First-principles data

formula & symmetry & system & measured & theory & calculated energy band gap [eV] \\
\hline
Al$_{4}$CuNiRu$_{2}$(100) slab & I4mm & 4.0 Å thick film & - & r²SCAN+rVV10 & 0.00 \\
Ga$_{5}$CuPd$_{6}$ & P2/m & - & - & DFT-HSE06 & 0.00 \\
ScSb (scandium antimonide) & P6$_{3}$/mmc & (11$\bar{2}$0) face, 10.2 Å thick film & - & mBEEF & 0.00 \\
CdCN$_{2}$ (cadmium cyanamide) & R$\bar{3}$m & (11$\bar{2}$0) face, 5.3 Å thick film & - & DFT-r2SCAN & 2.52 \\
PdPt$_{2}$Ca$_{4}$(10$\bar{1}$1) slab & R$\bar{3}$m & 8.3 Å thick film & - & DFT-HSE06 & 0.00 \\
HgZnSeTe & P3m1 & (11-20) surface, 6.4 Å film & - & DFT-PBEsol & 1.40 \\
WMoIrAg & Pmm2 & (010) surface, 6.7 Å film & - & DFT-HSE06 & 0.00 \\
ZnMn$_{2}$Zr$_{3}$ & P4/mmm & - & - & r²SCAN+SOC & 0.00 \\
NiCo$_{3}$Rh$_{2}$(11$\bar{2}$0) slab & P3m1 & 7.7 Å thick film & - & DFT-HSE06 & 0.00 \\
Cd2Zn2STe3 & Cm & - & - & DFT-HSE06 & 0.89 \\
In$_{2}$Sc$_{3}$Te$_{6}$(110) slab & C2/m & 17.8 Å thick film & - & DFT-HSE06 & 0.00 \\
TiMnLaGe$_{2}$ & I$\bar{4}$m2 & - & - & PBEsol+DMFT & 0.00 \\
Al$_{2}$S$_{2}$Te & I4$_{1}$md & - & - & DFT-HSE06 & 3.57 \\
AlPt$_{2}$Y$_{3}$Mg$_{3}$(10$\bar{1}$0) slab & P$\bar{6}$2m & 12.9 Å thick film & - & DFT-HSE06 & 0.00 \\
Zr$_{2}$O & - & (010) slab, around 8 Å in thickness & - & DFT-HSE06 & 0.00 \\
Zn$_{2}$NBr(100) slab & Pna2$_{1}$ & 6.2 Å thick film & bulk Zn2NBr (Pna21): band gap = 3.28 eV & DFT-r2SCAN & 2.49 \\